Calculated properties

Formula; Symmetry; Case; experiment; Functional; Remark; Result
Ru2CuAl3; Cmmm; -; -; hybrid DFT (HSE06); -; elastic Debye temperature θD 559.4 K
trigonal CdMg₅Te₆; P31m, #157; -; -; DFT (r2SCAN); -; cell volume per atom 34.0 Å3/atom
Pb2Sn2SeTe3; R3m; -0.5% biaxial strain in the (0001) plane; -; DFT-PBEsol; -; minimum optical phonon frequency ω_min at the Γ point (imaginary modes negative) 39.92 cm-1
tetragonal CuNiZrSi₂; I4̄m2, #119; -; -; DFT-PBEsol; -; minimum optical phonon frequency ω_min at the Γ point (imaginary modes negative) 165.3 cm-1
trigonal ZrHf₂S₃Se₃; P3m1, #156; -; -; MACE-MPA-0+D3(BJ) (machine-learned potential); without LO-TO splitting; highest phonon wavenumber at q = 0 (without LO–TO splitting) 317 cm-1
trigonal ordered In₀.₂₅Ga₀.₇₅P; P3m1, #156; -; -; DFT (LDA); without LO-TO splitting; highest phonon wavenumber at q = 0 (without LO–TO splitting) 387 cm-1
cubic AuMoZr₂; Fm3̄m, #225; -; -; MS-B86bl; -; "DOS within ~0.2 eV of EF 0.786 states/eV per atom; average vF 4.150 10⁵ m/s"
AlNb2GaSb2; P-4m2; -; -; DFT-PBEsol; -; "DOS within ~0.2 eV of EF 0.496 states/eV per atom; G_VRH 79.04 GPa; Young's modulus (Voigt–Reuss–Hill average) 196.6 GPa; c11 190.6 GPa; c12 112.3 GPa; c13 81.61 GPa"
hexagonal Cu₃Ta₄; P6/mmm, #191; -; -; SevenNet-l3i5 (machine-learned potential); -; incompressibility 178 GPa
rhombohedral Al₄CoRu₂; R3̄m, #166; -2% uniaxial strain along [11-20]; -; DFT (r2SCAN); -; cell volume per atom 14.0 Å3/atom
Y2Sc2Se3S; Pm; -; -; MACE-MPA-0 (machine-learned potential); -; "G_VRH 49.35 GPa; Young's modulus (Voigt–Reuss–Hill average) 123.2 GPa; highest zone-center phonon frequency of the computed cell 291.6 cm-1; ΔE_mix vs. R3m YScSe₂ and R3m YScS₂ -16.59 meV atom⁻¹; Voigt-Reuss-Hill Poisson ratio ν_VRH 0.248; longitudinal wave velocity of the polycrystalline aggregate 5.379 km s⁻¹"
monoclinic CdAg₂GeTe₂Se₂; C2, #5; -0.75% biaxial strain in the (100) plane; -; MS2; -; computed band gap 0.16 eV
trigonal Cd₂BeTe₃; P3m1, #156; +2.4% biaxial strain in the (0001) plane; -; evGW0@r2SCAN; -; computed band gap 2.19 eV
cubic Ru₃V; Pm3̄m, #221; -; -; TM; -; "DOS within ~0.2 eV of EF 1.157 states/eV per atom; average vF 4.300 10⁵ m/s"
trigonal WGaScO₆; P3̄1c, #163; -; -; vdW-DF3-opt1; -; electron effective mass 1.10 m_e
monoclinic ordered VS₁.₅Se₀.₅; Pm, #6; -; -; r2SCAN+rVV10+SOC; -; "DOS within ~0.2 eV of EF 0.357 states/eV per atom; maximum site-projected spin moment 1.210 μ_B; maximum absolute site-resolved orbital moment m_orb 0.018 μ_B"
cubic Ni₂As; Fm3̄m, #225; -; -; HSE12; -; "DOS within ~0.2 eV of EF 0.519 states/eV per atom; average vF 7.399 10⁵ m/s; c11 105.7 GPa; c12 205.4 GPa; c44 50.47 GPa"
AgSnSb; F-43m; +2.25% uniaxial strain along [001]; -; DFT (LDA); -; "E_strained − E_unstrained 1.656 meV atom⁻¹; σ (uniaxial, tension positive) 1.188 GPa"
rhombohedral TaLi₇O₆; R3, #146; -2.25% biaxial strain in the (11-20) plane; -; hybrid DFT (HSE06); -; computed band gap 6.09 eV
trigonal YCa₂S₃; P3̄m1, #164; -; -; PET-OMat-S (machine-learned potential); -; heat of formation -2.10 eV per atom
monoclinic MgCaAsN₃; P2₁, #4; -; -; r2SCAN+D4; -; electron effective mass 0.33 m_e
tetragonal Ga₂Zn₂Y; I4/mmm, #139; -; -; MACE-MPA-0 (machine-learned potential); -; cell volume per atom 18.5 Å3/atom
WSe2; R3m; on the lattice of WS2; -; rev-vdW-DF2; -; "avg. NN distance rNN 2.508 Å; average nearest-neighbor distance at the 3-coordinate Se site 2.509 Å"
monoclinic SbSI (antimony sulfoiodide); C2/m, #12; -; SbSI (phase not stated): smallest direct gap 2.03 eV (thermoabsorption); HSE06+D3(BJ); -; computed minimum direct band gap 2.019 eV
low-cristobalite AlPO4; C2221; -; AlPO4 (P3221): volume 12.88 Å³/atom (298 K, diffraction); DFT (r2SCAN); -; cell volume per atom 14.7 Å3/atom
SrCaPt2Ga; Imm2; -; -; DFT (r2SCAN); without LO-TO splitting; highest phonon wavenumber at q = 0 (without LO–TO splitting) 212 cm-1
monoclinic Al₂Sc₂InYN₆; Cm, #8; -; -; DFT-PBEsol; -; "hole conductivity effective mass (directional harmonic mean) 0.531 m_e; G_VRH 125.0 GPa; Young's modulus (Voigt–Reuss–Hill average) 310.6 GPa; highest zone-center phonon frequency of the computed cell 666.2 cm-1; ΔE_mix vs. C2/m YScAlN₃ and C2/m InScAlN₃ -1.137 meV atom⁻¹; Voigt-Reuss-Hill Poisson ratio ν_VRH 0.242"
tetragonal Co₃V₂; I4/mmm, #139; at 16 GPa; -; MS-B86bl; -; "DOS within ~0.2 eV of EF 0.741 states/eV per atom; near-EF spin polarization -9.39 %; maximum site-projected spin moment 1.303 μ_B"
tetragonal ordered In₀.₅Ga₀.₅N; P4̄m2, #115; at 15 GPa; -; PBEsol on HSE06 bands with spin–orbit coupling; -; "mean mobility of electrons over crystal directions at 300 K 2037 cm2/V·s; mobility of electrons within the basal plane at T = 300 K 2071 cm2/V·s; μe along c at 300 K 1967 cm2/V·s; μh (300 K, directional average) 128.1 cm2/V·s; hole mobility in the ab plane at 300 K 132.8 cm2/V·s; 300 K hole mobility along the crystallographic c axis 118.7 cm2/V·s"
tetragonal SnCs₂I₃Br; I4mm, #107; -; -; GAM; -; computed minimum direct band gap 1.089 eV
In5Al2P4As3; R3m; -; -; rev-vdW-DF2; -; computed band gap 0.39 eV
orthorhombic PbRb₂Sb₂; Ibam, #72; -; -; HISS; -; cell volume per atom 45.1 Å3/atom